Computed values

Task: estimate the SG4 result for rhombohedral Zn₂SnPbSe₄ (R3m, rhombohedral).
Answer: density of states within about 0.2 eV of the Fermi level 0.095 states/eV per atom

Task: estimate the PET-MAD-S 1.6 (machine-learned potential) result for cubic SnPtBa (P2₁3, cubic).
Answer: bulk modulus 59 GPa

Q: What does HSE06+BSE give for cubic double perovskite barium gadolinium niobate (remark: doubtful)?
A: The binding energy of the lowest direct exciton is 0.589 eV, the energy of the lowest bright exciton is 3.926 eV and the refractive index at 589 nm with excitons is 2.140.

Task: estimate the PET-OMat-S (machine-learned potential) result for rhombohedral NbLi₃S₃Se (R3m, rhombohedral).
Answer: volume 29.0 Å³ per atom

Q: What does DFT (LDA) give for a nanosheet of stannous oxide?
A: The electron affinity is 2.78 eV.

Q: What does PET-MAD-S 1.6 (machine-learned potential) give for tetragonal ordered Ba₂.₅Sr₀.₅LaCd₄ (I4/mmm, tetragonal)?
A: The volume is 34.7 Å³ per atom.

Q: What does DFT-PBEsol give for a nanosheet of vanadium(III) oxide chloride (biaxial in-plane strain ε = +1.2%)?
A: The work function is 5.34 eV.

Task: estimate the PET-OMAD-S (machine-learned potential) result for monoclinic AuScCaSe₃ (P2₁/m, monoclinic).
Answer: shear modulus (Hill average) 21.58 GPa, Young's modulus (Hill average) 56.96 GPa, Poisson's ratio (Hill average) 0.320, longitudinal speed of sound in a polycrystal 3.520 km/s, transverse speed of sound in a polycrystal 1.812 km/s and elastic Debye temperature 216.1 K

Task: estimate the WC result for orthorhombic Ni₂Mn₃Cr (Amm2, orthorhombic).
Answer: density of states within about 0.2 eV of the Fermi level 1.327 states/eV per atom

Q: What does DFT-PBEsol give for monoclinic Ru₄ZrSc₃ (C2/m, monoclinic)?
A: The elastic Debye temperature is 387.9 K.

Q: What does DFT (r2SCAN) give for orthorhombic Mn₄YLaSi₄ (Cmmm, orthorhombic)?
A: The density is 5.600 g/cm³, the mean distance to the nearest neighbour is 2.533 Å, the lattice constant a is 5.585 Å, the lattice constant b is 10.63 Å, the lattice constant c is 5.592 Å and the mean distance from the Mn site to its 4 nearest neighbours is 2.401 Å.

Q: What does TASK give for trigonal PoPBr (P3m1, trigonal)?
A: The calculated smallest direct gap is 0.687 eV.

Task: estimate the r2SCAN+rVV10 result for monoclinic SnTa₂ZrSe₈ (P2/m, monoclinic) (uniaxial [010] strain of +2%) (remark: doubtful: the cells may differ in a second way, such as a distortion that only some of them made, so their differences needn't come from the stated change).
Answer: lattice constant a 8.943 Å, density 6.625 g/cm³, mean distance to the nearest neighbour 2.604 Å, shortest distance from Zr to its first shell of neighbours 2.680 Å and longest distance from Zr to its first shell of neighbours 2.691 Å

Q: What does hybrid DFT (HSE06) give for rhombohedral ZnSn₄Te₅ (R3̄m, rhombohedral)?
A: The calculated band gap is 0.00 eV.

Q: What does HSEsol give for rhombohedral Mg₃Be₂Se₂Te₃ (R3m, rhombohedral) (at the lattice parameters of Be₂Cd₃Se₂Te₃)?
A: The calculated smallest direct gap is 2.083 eV.

Q: What does SevenNet-0 (machine-learned potential) give for HfIrAg (Cmcm) (remark: doubtful: it relaxed to a cell whose proportions differ from the given one's by over 8%; without LO-TO splitting)?
A: The highest zone-center phonon frequency is 159 cm⁻¹.

Task: estimate the rVV10 result for triclinic C₂₀H₁₀N₄O₂ (P1̄, triclinic).
Answer: volume 9.9 Å³ per atom
In the lab, it shows a volume of 10.30 Å³/atom (296 K, diffraction).

Q: What does DFT (r2SCAN) give for trigonal Cr₃NbCN₃ (P3m1, trigonal)?
A: The formation energy is -0.43 eV per atom.

Q: What does WC give for cubic CsAsCl₆ (F4̄3m, cubic)?
A: The calculated band gap is 1.22 eV.

Task: estimate the PET-OMAD-S (machine-learned potential) result for tetragonal CuPdZr₂ (P4/mmm, tetragonal).
Answer: shear modulus (Hill average) 18.32 GPa, Young's modulus (Hill average) 52.44 GPa, elastic constant C11 135.8 GPa, elastic constant C12 131.5 GPa, elastic constant C13 121.8 GPa and elastic constant C33 129.2 GPa

Task: estimate the AM05 result for rhombohedral W₂Ca₆N₆O (R3̄, rhombohedral) (at 3 GPa).
Answer: hole mass (harmonic mean over directions) 0.861 m_e

Q: What does DFT (r2SCAN) give for tetragonal PdIrLaSb₂ (P4/nmm, tetragonal) (uniaxial [001] strain of -3%)?
A: The mean transverse strain is 1.278 %.

Q: What does MACE-MPA-0 (machine-learned potential) give for triclinic ordered Ta₁.₅Nb₀.₅Ru (P1̄, triclinic)?
A: The bulk modulus is 264 GPa.

Task: estimate the DFT (r2SCAN) result for orthorhombic ScMg₂SbN₄ (Pmn2₁, orthorhombic).
Answer: volume 13.7 Å³ per atom

Q: What does AM05 give for cubic Mg₅La (F4̄3m, cubic)?
A: The density of states within about 0.2 eV of the Fermi level is 0.565 states/eV per atom.

Q: What does WC give for tetragonal Sc₂ZnGeO₆ (P4/mmm, tetragonal)?
A: The density of states within about 0.2 eV of the Fermi level is 0.123 states/eV per atom.

Q: What does HSE06+D3 give for SO2 (Aea2) (at 1.5 GPa)?
A: The calculated band gap is 4.18 eV.

Task: estimate the hybrid DFT (HSE06) result for orthorhombic Ca₃SiO (Imma, orthorhombic) (+2% strain along [100], no Poisson relaxation).
Answer: calculated smallest direct gap 0.573 eV, energy relative to the unstrained cell 3.233 meV/atom and uniaxial stress, positive in tension 2.570 GPa
Experimentally, unstrained Ca3SiO (Imma) has a band gap of 0.87 eV (powder, diffuse reflectance).

Task: estimate the DFT (r2SCAN) result for monoclinic Nb₂ScO₆ (P2₁, monoclinic) (+2% strain along [100], no Poisson relaxation).
Answer: mean distance to the nearest neighbour 1.995 Å, shortest distance from Nb to its first shell of neighbours 1.934 Å and longest distance from Nb to its first shell of neighbours 2.093 Å

Q: What does DFT-PBEsol give for rhombohedral InZnPd₄Sc₂ (R3̄m, rhombohedral) (+1.5% (112̄0) biaxial strain, out-of-plane dimension fixed)?
A: The density of states within about 0.2 eV of the Fermi level is 0.549 states/eV per atom, the energy relative to the unstrained cell is 6.499 meV/atom and the mean in-plane stress, positive in tension is 4.237 GPa.

Q: What does hybrid DFT (HSE06) give for orthorhombic CuFr₄Br₃ (Cmmm, orthorhombic)?
A: The calculated smallest direct gap is 2.816 eV and the median energy of the optical transitions is 8.194 eV.

Task: estimate the DFT (r2SCAN) result for AuCuS (Cmcm) (remark: doubtful: it includes the strain energy of another functional's geometry).
Answer: formation energy -0.15 eV per atom